DFT results

When an isolated sheet of BiCl₃ (in-plane uniaxial ε = -1.6%, ⊥ shortest lattice translation) is calculated with DFT (PBE), the mean nearest-neighbour distance is 2.749 Å, the vertical distance between the top and bottom atoms is 3.142 Å, the smallest first-neighbour distance of chlorine is 2.747 Å, the maximum distance from Cl to its first-shell neighbors is 2.752 Å and the in-plane transverse strain is 0.972 %.

In experiments on HfO2 (monoclinic, P21/c) at ambient pressure, the smallest direct gap is 5.61 eV (powder, 300 K, diffuse reflectance). When rutile HfO₂ (at p = 12 GPa) is calculated with HSE06@PBE, the computed lowest direct band-gap energy E_dir is 5.910 eV.

We ran LAK on Cs4SnPI3 (P-6m2) (+1% uniaxial strain along [0001]) and found that its computed band-gap energy is 0.00 eV.

We ran DFT (PBE) on LaO₈ScTa₂ (P2) (remark: doubtful: it includes the strain energy of another functional's geometry) and found that its formation energy from the elements is -3.14 eV atom⁻¹.

When AsClTi (P3m1) (+2% (0001) biaxial strain) is calculated with PBE+D3(BJ), the energy difference ΔE with respect to the unstrained lattice is 4.930 meV per atom and the mean biaxial stress (tension positive) is 2.320 GPa.

We ran GFN1-xTB (tight binding) on B₅N₂P₃ (Imm2) (+3% biaxial strain in (010), no Poisson relaxation) and found that its computed band-gap energy is 1.91 eV.

When MoS₂Se₆W₃ (Pm) (uniaxial strain ∥ [010]: +1.5%) is calculated with PBE+D3(BJ), the computed lowest direct band-gap energy E_dir is 1.135 eV.

We ran rVV10 on Bi₂GeTe₄ (R3m) (-3% (0001) biaxial strain) and found that its energy difference ΔE with respect to the unstrained lattice is 12.66 meV per atom and its mean biaxial stress (tension positive) is -2.034 GPa.

We ran PBE+D3(BJ) on HgSe₂Zn (P3m1) (remark: without LO-TO splitting) and found that its ω_max(Γ) is 208 1/cm.

When Hf₂S₇Sn₂Te (Cm) (at p = 6 GPa) is calculated with r2SCAN meta-GGA, the volume per atom is 22.1 Å^3/atom.

Measurements on YTaO4 (P2/c) at ambient pressure find a volume of 12.21 Å³/atom (diffraction). We ran DFT (PBE) on YTaO4 (P-4m2) (at 10 GPa) and found that its volume per atom is 11.1 Å^3/atom.

When CoFe₂Rh (Cmmm) is calculated with DFT (PBE), the net spin moment is 2.14 Bohr magnetons per atom.

When hcp Fe is calculated with WC, the N(E) within ~0.2 eV of EF is 1.141 states/eV per atom and the average vF is 3.917 10⁵ m/s.

We ran SevenNet-l3i5 (machine-learned potential) on Sr2ZrSnO6 (P4/mbm) and found that its volume per atom is 14.1 Å^3/atom.

When CdSe₂Zn (P3m1) (+0.5% (0001) biaxial strain) is calculated with PET-MAD-S 1.6 (machine-learned potential) (remark: without LO-TO splitting), the ω_max(Γ) is 207 1/cm.

We ran DFT (PBE) on CGe₂Mn₂Y (P4/mmm) and found that its formation energy from the elements is -0.39 eV atom⁻¹.

When 2H-GeSi (+3% biaxial strain in (0001), no Poisson relaxation) is calculated with GFN1-xTB (tight binding), the softest optical mode frequency at q = 0 (negative if unstable) is 66.53 1/cm.

We ran LAK on Cd₆SSe₂Te₃ (P3m1) and found that its formation energy from the elements is -0.71 eV atom⁻¹.

We ran DFT (PBEsol) on Hg₅Se₄Te (Cm) (lattice fixed to that of Cd₅Se₄Te) and found that its mean nearest-neighbour distance is 2.650 Å and its average of the 4 shortest interatomic distances from the Hg site is 2.673 Å.

We ran DFT-LDA on AsGaInN (R3m) and found that its N(E) within ~0.2 eV of EF is 0.318 states/eV per atom, its arithmetic mean of the Voigt and Reuss shear moduli is 22.57 GPa, its VRH-averaged elastic modulus E is 61.70 GPa, its c11 is 93.91 GPa, its c12 is 49.30 GPa and its c13 is 71.75 GPa.

When GePd₂Si (P2₁/m) is calculated with DFT (PBEsol), the N(E) within ~0.2 eV of EF is 0.286 states/eV per atom.

When Mg₃SSe₂ (P3m1) is calculated with DFT (PBE), the softest optical mode frequency at q = 0 (negative if unstable) is 49.25 1/cm, the relative permittivity εr (electronic contribution, averaged over directions) is 4.450, the directionally averaged long-wavelength refractive index is 2.109 and the double refraction (ne − no) is -0.005.

When MnFe2Pt2Ni7 (Pmm2) is calculated with DFT (PBE), the formation energy from the elements is -0.16 eV atom⁻¹.

When unstrained Te (P3121) is measured, the electron mass is 0.08 m_e. We ran r2SCAN meta-GGA on trigonal Te (P3121) (+0.5% biaxial strain in the (0001) plane) and found that its electron band mass is 0.10 m0.